DFT results

ReNCl4 in I4
functional: r²SCAN+rVV10
volume per atom: 22.5 Å³/atom

Ti<sub>2</sub>SnO in Cmmm
functional: DFT-LDA
ΔE<sub>f</sub>: -1.44 eV/atom

Lu<sub>3</sub>As<sub>2</sub>Bi in P-3m1
functional: DFT (PBEsol)
ΔE<sub>f</sub>: -1.21 eV/atom

OsSb<sub>4</sub> in C222<sub>1</sub>
functional: r2SCAN meta-GGA
crystallographic density D<sub>x</sub>: 8.762 g/cm^3
average distance from each atom to its closest neighbor: 2.638 angstrom
unit-cell parameter a: 6.150 angstrom
length of lattice vector b: 12.48 angstrom
lattice parameter c: 6.686 angstrom
⟨d⟩ from the Sb site to its 4 NNs: 2.814 angstrom

Zn2GeSiSbAs3 in P1
functional: r2SCAN meta-GGA
volume per atom: 23.4 Å³/atom

AlInMgSe<sub>3</sub>S in P1
functional: PET-OMAD-S (machine-learned potential)
bulk modulus: 31 GPa

AlGaIn₂P₃Sb in Pm
functional: r²SCAN0
calculated band gap: 2.02 eV

IrNaS<sub>2</sub> in P-3m1
functional: DFT (PBEsol)
C<sub>13</sub>: 40.57 GPa
C<sub>33</sub>: 96.14 GPa
C<sub>44</sub>: 26.99 GPa
Voigt-Reuss-Hill Poisson ratio ν<sub>VRH</sub>: 0.279
longitudinal wave speed c<sub>L</sub> in a polycrystal: 4.498 km/s
transverse sound velocity v<sub>t</sub> of the polycrystalline aggregate: 2.490 km/s

GaTaTiC in P-3m1, +3% biaxial strain parallel to (0001)
functional: HSE06 hybrid DFT
mean density of states in a window of roughly ±0.2 eV centred on E<sub>F</sub>: 0.275 states/eV per atom
E<sub>strained</sub> − E<sub>unstrained</sub>: 28.80 meV per atom
average in-plane stress (tensile positive): 10.30 GPa

Zn<sub>4</sub>CdO<sub>5</sub> in R3m, +3% biaxial strain parallel to (0001)
functional: DD-r²SCANH
calculated band gap: 2.25 eV

ZnNiPtHf in F-43m
functional: r2SCAN meta-GGA
unit-cell parameter a: 6.222 angstrom
crystallographic density D<sub>x</sub>: 13.72 g/cm^3
average distance from each atom to its closest neighbor: 2.694 angstrom

CuPd<sub>2</sub>Mg<sub>6</sub> in P-3m1
functional: TM
ΔE<sub>f</sub>: -0.28 eV/atom

Hf<sub>3</sub>TeSe<sub>8</sub> in R-3m
functional: rVV10
conduction-band effective mass: 0.44 m₀

BaSrZnWO6 in F-43m
functional: HSE06 hybrid DFT
calculated E<sub>g</sub> (direct): 4.658 eV
observed: BaSrZnWO6 (Fm-3m): band gap 3.5 eV (powder, 295 K, diffuse reflectance)

CoIrAg in I4mm
functional: r2SCAN meta-GGA
crystallographic density D<sub>x</sub>: 13.81 g/cm^3
average distance from each atom to its closest neighbor: 2.585 angstrom
unit-cell parameter a: 2.759 angstrom
lattice parameter c: 11.34 angstrom
⟨d⟩ from the Ir site to its 12 NNs: 2.719 angstrom

CoTeI in Pmmn, at 2 GPa
functional: DFT-LDA
calculated band gap: 0.00 eV

MgScPt in I4mm
functional: optPBE-vdW
volume per atom: 18.9 Å³/atom

VF<sub>2</sub>Cl<sub>2</sub> in P2/c, at p = 4.5 GPa
functional: r²SCAN+D3(BJ)
total magnetic moment per atom: 0.20 Bohr magnetons per atom

Al<sub>2</sub>Ag<sub>2</sub>Mg in C2/m, biaxially strained by +3.6% in the (001) plane, cell otherwise fixed
functional: r2SCAN meta-GGA
remark: without LO-TO splitting
highest optical phonon frequency at Γ: 284 cm^-1

Al<sub>8</sub>As<sub>7</sub>Sb in P-4m2
functional: r²SCANh
calculated E<sub>g</sub> (direct): 1.869 eV

Ge2SiC in Pmm2, +1.5% biaxial strain in the (001) plane
functional: r2SCAN meta-GGA
remark: doubtful: the k-mesh, or the interpolation on it, may be too coarse
volume per atom: 16.2 Å³/atom

Hg<sub>3</sub>MgSe<sub>4</sub> in P-43m
functional: PET-OMAD-S (machine-learned potential)
shear modulus (VRH average): 14.14 GPa
VRH-averaged elastic modulus E: 38.72 GPa
ω<sub>max</sub>(Γ) of the simulation cell: 267.3 cm^-1
E<sub>mix</sub> (ref. MgSe and HgSe, both F-43m): 9.596 meV per atom
Voigt-Reuss-Hill Poisson ratio ν<sub>VRH</sub>: 0.369
longitudinal wave speed c<sub>L</sub> in a polycrystal: 3.128 km/s

NiAs-type CuSn
functional: DFT (PBEsol)
ρ<sub>ph</sub>(300 K) in the ab plane: 4.987 micro-ohm cm
ρ<sub>ph</sub>(300 K) along c: 6.691 micro-ohm cm
electron-phonon coupling strength λ: 0.321
mean free path of electrons at room temperature: 17.12 nm

CuZn<sub>2</sub> in P4/nmm, -1.2% biaxial strain parallel to (001)
functional: HISS
remark: without LO-TO splitting
highest optical phonon frequency at Γ: 210 cm^-1

tetracobalt nitride in Pm-3m, -1.5% biaxial strain parallel to (111)
functional: r²SCAN+rVV10
calculated band gap: 0.00 eV

SnIn<sub>2</sub>S in I-42d, +0.75% biaxial strain parallel to (001)
functional: DFT (PBEsol)
lowest optical phonon frequency at Γ (imaginary shown as negative): 37.29 cm^-1

chalcopyrite copper aluminum ditelluride
functional: PBEsol+U
mean electronic dielectric constant ε<sub>∞</sub>: 8.991
zero-frequency electronic refractive index (directional average): 2.998
observed: refractive index 3.3 (chalcopyrite)

Ta4Rh in I4/m
functional: MS0
mean density of states in a window of roughly ±0.2 eV centred on E<sub>F</sub>: 0.614 states/eV per atom

Pd9Al2Cd in P-3m1
functional: MS-B86bl
mean density of states in a window of roughly ±0.4 eV centred on E<sub>F</sub>: 0.791 states/eV per atom

LiTi<sub>2</sub> in I4/mmm, cell parameters taken from Ti<sub>2</sub>Ag
functional: DFT-LDA
mean density of states in a window of roughly ±0.2 eV centred on E<sub>F</sub>: 0.786 states/eV per atom
mean magnitude of the group velocity on the Fermi surface: 3.013 10⁵ m/s

TiN in P63/mmc, started as wurtzite
functional: MS-PBEl
volume per atom: 11.3 Å³/atom
observed: TiN (Fm-3m): volume 9.51 Å³/atom (diffraction)

blue gold (In<sub>2</sub>Au)
functional: DFT-LDA
mean density of states in a window of roughly ±0.2 eV centred on E<sub>F</sub>: 0.334 states/eV per atom
mean magnitude of the group velocity on the Fermi surface: 12.00 10⁵ m/s